Simulation summary

Compound, Space group, Case, experimental value, Method, Remark, Calculated smallest direct gap [eV]
RbCsI2, -, "(11-20)-oriented film, ~11 Å thick ({110} of the parent cubic lattice)", -, DFT-LDA, -, 3.230
ThCl4, I41/amd, "(110) surface, 11.9 Å film", -, HSEsol, -, 5.314
SnPtS4, P2/m, -, -, HSE06@PBE, -, 1.693
AlGa5N6, "P31m, No. 157", -, -, GGA-PBE, -, 2.090
ZnO (zinc monoxide), -, "(10-10) surface plane, film 11.4 angstroms in thickness", "bulk ZnO (hexagonal, P63mc): band gap = 3.3 eV", HSE06@PBE, -, 2.489
ferroelectric LiNbO3, R3c, "(11-20) surface, 7.7 Å film", "bulk LiNbO3 (R3c): smallest direct gap = 3.9 eV (single crystal, 298 K, direct transition)", vdW-DF-cx, -, 2.809
rock-salt sodium bromide, "Fm-3m, No. 225", "(110) surface plane, film 16.7 angstroms in thickness", bulk NaBr (Fm-3m): band gap = 7.1 eV, HSE06@PBE, -, 4.818
tellurium-I, -, -, band gap = 0.34 eV (crystalline Te), TPSS, -, 0.254
Zn3MgO4, "R-3m, No. 166", "(11-20) surface plane, film 7.6 angstroms in thickness", "Zn3MgO4 (alloy, P63mc): band gap = 3.83 eV (film, optical absorption)", PBE+D3, doubtful: the gap is so narrow that the bands may be crossed or inverted, 0.259
rock-salt lead monoselenide, "Fm-3m, No. 225", "(110) surface plane, film 11.0 angstroms in thickness", "bulk PbSe (rocksalt, Fm-3m): smallest direct gap = 0.29 eV (300 K, direct)", HSE, -, 0.665
CdAs, "Pbca, No. 61", "(010) surface plane, film 11.7 angstroms in thickness", -, HSE06@PBE, -, 1.072
HgSnS2, "R3m, No. 160", -, -, rev-vdW-DF2, -, 0.896
10H-plumbous iodide, "P3m1, No. 156", "2D sheet, 2 ML", "PbI2 (R-3m): band gap = 2.8 eV (film, 2 layers, scanning tunnelling spectroscopy)", HSE06@PBE, -, 3.151
BaCa2S3, P-3m1, "(11-20) surface, 6.2 Å film", -, HSE06@PBE, -, 2.534
Janus SnSSe, P3m1, "sheet, 3 layers", -, GGA-PBE, -, 1.006
Tl3AsSe3, R3m, "(11-20) surface, 14.6 Å film", bulk Tl3AsSe3 (R3m): band gap = 1.3 eV, HSE06@PBE, -, 1.342
GaInAsSb, "R3m, No. 160", "(11-20) surface plane, film 4.4 angstroms in thickness", -, GGA-PBE, -, 1.501
Sb4S3Se3, "Pm, No. 6", -, "Sb4S3Se3 (alloy, Pnma): band gap = 1.33 eV (nanostructure, optical absorption)", PBE+D3(BJ), -, 1.035
NaK4Cl5, "C2/m, No. 12", -, -, PBE+D3(BJ), -, 5.005
Zn4S3Se, "Cm, No. 8", "(010) surface plane, film 5.8 angstroms in thickness", -, GGA-PBEsol, -, 2.650
corundum-type diindium trioxide, -, "(0001) surface plane, film 12.1 angstroms in thickness", "bulk In2O3 (cubic, Ia-3): band gap = 2.8 eV", GGA-PBE, -, 1.323
MoBaS4, "I41/a, No. 88", "(001) surface plane, film 12.2 angstroms in thickness", -, r²SCAN, -, 1.479
MoWTe4, "C2/m, No. 12", -, -, SCAN, -, 1.026
GeSiO4, "P-421m, No. 113", "(100) surface plane, film 6.5 angstroms in thickness", -, DFT-LDA, -, 2.765
Pb5S2Se3, "I4/mmm, No. 139", "(100) surface plane, film 4.3 angstroms in thickness", -, GGA-PBE, -, 1.685
SnGeSTe, R3m, -, -, HSE, -, 0.387
Sn2SSe, "Pmc21, No. 26", "2D sheet, 3 ML", -, rev-vdW-DF2, -, 0.993
Ge4Si, "C2/m, No. 12", "(100) surface plane, 11.4 Å layer with hydrogen surface passivation", "Si0.2Ge0.8 (hexagonal (lonsdaleite, 2H) random alloy, P63/mmc): band gap = 0.57 eV (nanostructure, 4 K, photoluminescence)", HSE06@PBE, -, 1.758
Al3P2As, "Imm2, No. 44", -, -, GGA-PBE, -, 1.605
Sn4S7Se, "Cm, No. 8", "2D sheet, 1 monolayer", -, PBE+D3, -, 1.167
SnPbSeTe, "R3m, No. 160", "(11-20) surface plane, film 4.5 angstroms in thickness", -, HSE06@PBE, -, 1.709
SnBiSbTe4, R3m, "sheet, 1 layer", -, PBE0, -, 1.620